Computed values

r²SCAN run on monoclinic B3 Li6 O9 Yb1 in P2_1/c finished: sizes of spin moments (with spin-orbit coupling, Yb) = 0.85 μB, net spin moment (with spin-orbit coupling) = 0.92 μB per formula unit
r²SCAN run on double perovskite Ba2YReO6 finished: site moments (Re) = 0.92 μB, site moments (O) = 0.03 μB [measured: ordered moment = 0.47 μB (powder, for Re, 6 K, elastic neutron scattering)]
r2SCAN+rVV10 run on LaRhBr in R-3m finished: mean Bader basin volume (La) = 22.3 Å³, mean Bader basin volume (Rh) = 22.6 Å³, mean Bader basin volume (Br) = 39.8 Å³
r²SCAN run on tetragonal Ga2 Ir2 Na1 in P4/mbm finished: states at the Fermi level per eV per atom of its element (Ir 5d) = 0.34, states at the Fermi level per eV per atom of its element (Ga 4s) = 0.019, states at the Fermi level per eV per atom of its element (Ga 4p) = 0.14
r²SCAN run on trigonal ordered In0.5Al0.5F3 in P-31c finished: electrons per atom (filled shells, F 2p) = 5.7, band centre from the valence band top (filled shells, F 2p) = -1.47 eV
r2SCAN+rVV10 run on triclinic C10H14MnN8O2 in P-1 finished: log moment slope with log volume = -0.03, hydrostatic bulk modulus = 12.8 GPa
r²SCAN run on tetragonal Ga1 Ti5 Zn2 in I4/mmm finished: electrons per atom (filled shells, Ga 4p) = 2.8, band centre from the Fermi level (filled shells, Ga 4p) = -2.60 eV
r²SCAN run on tetragonal Nb1 Rh6 Sn1 in P4/mmm finished: colour CIELAB (L*) = 84, colour CIELAB (a*) = -2, colour CIELAB (b*) = -1, colour CIELAB (C*) = 2
r2SCAN+SOC run on NaAcMo2O8 in I-4 finished: valence spin splitting = 0.00 meV, conduction spin splitting = 1 meV
r2SCAN+U run on orthorhombic Cu4 Fe2 O15 Sr4 Y2 in Fmmm finished: volume = 12.2 Å³ per atom
r²SCAN run on monoclinic As1 Cs4 H5 O16 Se3 in P2_1 finished: theoretical least direct gap = 4.59 eV
r²SCAN run on tetragonal Ni4 Pd3 V1 in I4/mmm finished: unscreened plasma energy of free electrons = 3.60 eV, least unscreened plasma energy over polarisations = 3.17 eV, plasmonic quality −ε1/ε2 at 633 nm = 0.60, sunlight absorbed by an opaque piece = 27 %, daylight through a 10 nm film = 14 %, width of hyperbolic range = 0.00 eV
r²SCAN run on orthorhombic ordered YGa0.75Al0.25 in Pmm2 finished: resistivity times mean free path along worst axis = 38.1 ×10⁻¹⁶ Ω m², spin polarisation of current = 28 %
r²SCAN run on ZrCrSi in P4/nmm finished: states at the Fermi level per eV per atom of its element (Zr 4d) = 0.47, states at the Fermi level per eV per atom of its element (Cr 3d) = 0.40, states at the Fermi level per eV per atom of its element (Si 3p) = 0.14
r²SCAN run on La2NiGe3 in P6/mmm finished: reflectance (450 nm) = 43 %, reflectance (550 nm) = 54 %, reflectance (633 nm) = 49 %, reflectance (650 nm) = 49 %
r²SCAN run on LaMg2Ga2 in I4/mmm finished: electrons per atom (filled shells, Ga 4p) = 2.9, band centre from the Fermi level (filled shells, Ga 4p) = -1.95 eV
r2SCAN+rVV10 run on triclinic C16H20MnN10O4S2 in P-1 finished: net magnetic moment = 0.09 μB per atom
r²SCAN run on monoclinic Bi2 Cu3 O8 in P2_1/c finished: elastic constant (C46) = -1.8 GPa
r²SCAN run on orthorhombic As1 Cu1 Mg1 in Pnma finished: elastic constant (C44) = 36.9 GPa, elastic constant (C55) = 44.8 GPa, elastic constant (C66) = 23.8 GPa
r²SCAN run on rhombohedral Hf4 Sc1 Se8 in R-3m finished: electrons per atom (filled shells, Sc 3d) = 1.8, electrons per atom (filled shells, Hf 5d) = 2.9, electrons per atom (filled shells, Se 4p) = 4.5, band centre from the Fermi level (filled shells, Se 4p) = -4.20 eV
r²SCAN run on NdPt4Ge12 in Im-3 finished: mean Bader basin volume (Nd) = 21.0 Å³, mean Bader basin volume (Pt) = 22.1 Å³, mean Bader basin volume (Ge) = 17.8 Å³
HSE06 run on Ni5ZnTe in P4/mmm finished: theoretical band gap = 0.00 eV
r2SCAN+U+rVV10 run on TlFe2PdCl8 in C2/m finished: volume = 26.3 Å³ per atom
r²SCAN run on monoclinic Ce1 Cu1 O1 Te1 in P2_1/m finished: electrons per atom (filled shells, Ce 5d) = 1.3, band centre from the valence band top (filled shells, Ce 5d) = -4.89 eV, electrons per atom (filled shells, Ce 4f) = 1.2, band centre from the valence band top (filled shells, Ce 4f) = -0.56 eV, electrons per atom (filled shells, Cu 3d) = 9.8, band centre from the valence band top (filled shells, Cu 3d) = -3.05 eV